Calculated properties

compound  space group  system  functional  remark  result  experiment
Na2GeSe3  P2_1/c  start: r²SCAN  G0W0@r²SCAN  -  least direct gap by G0W0 from r2SCAN 3.32 eV; excess of the least direct gap over the band gap by G0W0 from r2SCAN 0.00 eV  band gap = 2.6 eV (absorption edge in optical transmission)
CaZnGa3  I-4m2  -  r²SCAN+rVV10  -  volume 18.8 Å³ per atom  -
Zr2GeAsTe2  P-4m2  -  r²SCAN+D4  -  bulk modulus 44 GPa  -
Cu6Zn3Al  P21/m  -  r²SCAN  -  magnetic moment 0.00 μB per atom  -
Ir3Ge2  Cmcm  -  r²SCAN  -  magnetic moment 0.00 μB per atom  -
AgCu2SbSe4(112) slab  I-42m  -  r²SCAN+rVV10  -  surface energy 0.44 J/m²  -
TiTaSbO6  Cc  -  r²SCAN  -  magnetic moment 0.00 μB per atom  -
CaRhCu(101) slab  Pnma  -  RPBE  on (101), C next to Rh, O to Ca and Cu  energy of CO2's fragments side by side in RPBE -1.64 eV  -
Mg8MnIn7F40  C2  -  HSE06  -  calculated band gap 4.54 eV  -
GaN  -  -  HSE06  -  calculated least direct gap 3.20 eV; calculated band gap with spin-orbit coupling 3.19 eV  band gap = 3.39 eV (2H, 300 K), band gap = 3.45 eV (298 K, direct)
NaAgBi  P-6m2  -  r²SCAN+rVV10  -  density 7.64 g/cm³; cohesive energy 2.48 eV/atom; states at Fermi level 0.18 per eV per atom  -
Nd2W3O12  Pbcn  -  r²SCAN  -  bulk modulus 35 GPa  -
Sc6Pt5Ag  Immm  -  r²SCAN  -  shear modulus 38 GPa; Young's modulus 104 GPa  -
Y6Ni2Hg  Immm  -  r²SCAN  -  bulk modulus 60 GPa  -
Ti3AlC2  P6_3/mmc  -  PBEsol  -  bulk modulus 168 GPa  bulk modulus = 156 GPa (MAX phase)
LiLa16Cu15Sb32  I-42m  -  r²SCAN+rVV10  -  magnetic moment 0.00 μB per atom  -
hematite (Fe2O3)  -  -  r²SCAN+rVV10  -  surface energy of the lowest termination of the easiest face 1.48 J/m²  -
Ba3Hf2O7  I4/mmm  -  G0W0@r²SCAN  -  calculated band gap by G0W0 5.69 eV  -
CuHf3N2  P63/mmc  -  r²SCAN  -  magnetic moment 0.00 μB per atom  -
perovskite LaScO3  -  -  r²SCAN+rVV10  -  formation energy -3.90 eV per atom  -
Y3ScO6  R-3  -  derived from a search for surface states (r²SCAN)  may differ on a face or cut of like energy  share of the crystal's semilocal gap that the face keeps 60 %  -
BeSiAsP  Cc  (010) surface, slab: large  the study of adsorption in HSE06 (starting from r²SCAN's structures)  -  adsorption energy of O by HSE06 0.18 eV; adsorption energy of S by HSE06 -0.19 eV; adsorption energy of O less that of S by HSE06 0.36 eV  -
HfAu5  C2/m  -  r²SCAN  -  formation energy -0.30 eV per atom  -
Ti4TaMo(001) slab  C2/m  -  r²SCAN  -  work function 3.65 eV  -